Simulation summary

Task: estimate the PET-OMat-S (machine-learned potential) result for Al3P2As (Imm2) (-1.5% uniaxial strain along [001]).
Answer: energy relative to the unstrained cell 1.164 meV/atom and uniaxial stress, positive in tension -1.139 GPa

Q: What does PBEsol give for MnZn3 (P63/mmc)?
A: The net moment is 0.7 μB/atom.

Task: estimate the PET-OMAD-S+D3(BJ) (machine-learned potential) result for ordered In1.5Ga0.5S3 (R3).
Answer: elastic constant C44 21.81 GPa, Poisson's ratio (Hill average) 0.354, longitudinal speed of sound in a polycrystal 4.991 km/s, transverse speed of sound in a polycrystal 2.371 km/s and elastic Debye temperature 290.8 K

Task: estimate the LDA result for Al3B4N7 (Cm) (at 6 GPa).
Answer: hole mass (harmonic mean over directions) 1.101 m_e

Task: estimate the PBEsol result for PZT 50/50 (Amm2) (+1% uniaxial strain along [100]) (remark: doubtful).
Answer: mean electron mass 0.46 m_e

Task: estimate the r²SCAN result for rock-salt CaO (Fm-3m) (at 6 GPa).
Answer: volume 13 Å³/atom
In experiments on CaO (Fm-3m) at ambient pressure, the volume is 13.95 Å³/atom (298 K, diffraction).

Q: What does r²SCAN give for α-PbO2-type stannic oxide?
A: The highest zone-centre vibration of the computed cell is 743.6 cm⁻¹.

Task: estimate the PBE+U result for KFeAsO4 (P212121).
Answer: net moment 0.0 μB/atom